First-principles data

formula  symmetry  case  expt.  functional  volume [Å³ per atom]
Mg₃MnRu₃Sb₃O₂₀  Cmm2  -  -  DFT-r2SCAN  10.7
YRhWO6  Pna21  -  -  DFT-r2SCAN  11.7
SrVO₃F  P6̄2c  -  -  DFT-r2SCAN  14.3
Si₃BP₅  P6₃/mmc  -  -  r²SCAN+rVV10  16.9
Mn₃ZnN  P2₁/m  -  Mn3ZnN (Pm-3m): volume 11.88 Å³/atom (diffraction)  DFT-r2SCAN  12.3
BiMoSbSe₅  P2₁/c  -  -  r²SCAN+rVV10  25.9
InTaO₂  P2₁/m  -  -  DFT-r2SCAN  17.5
FeCo₈Ir₃B₄  Pm  -  -  DFT-r2SCAN  10.1
NbCu₄  I4/m  -  -  DFT-r2SCAN  12.8
TiRu2P3  Pnma  -  -  r²SCAN+rVV10  14.1
La₂MgTe₄  Fd3̄m  -  -  r²SCAN+rVV10  38.6
InTaF₈  P3̄  -  -  r²SCAN+rVV10  13.2
Li₂Tc₄O₉  P3̄c1  -  -  DFT-r2SCAN  10.5
Cr2VO5  P-1  -  -  DFT-r2SCAN  9.9
GaCrGeS₅  P1  -  -  r²SCAN+rVV10  20.7
Pb₃S  C2/m  -  -  r²SCAN+rVV10  28.5
ScAlSe₃  P2₁/m  no spin  -  r²SCAN+rVV10  25.3
Ag₂PtMoTe₆  P3̄1m  -  -  r²SCAN+rVV10  26.7
ScMo2N3  P31  -  -  DFT-r2SCAN  10.4
Hf₃Ni₃As₄  I4̄3d  -  -  r²SCAN+rVV10  15.6
Ni₂Ir₂S₅  Pbcn  -  -  r²SCAN+rVV10  14.8
CsCuPoTe₃  P2₁2₁2₁  -  -  r²SCAN+rVV10  35.2
TiCoZnSb₂  Aem2  -  -  r²SCAN+rVV10  19.9
SrNi₂C₂  Pm  -  -  DFT-r2SCAN  13.3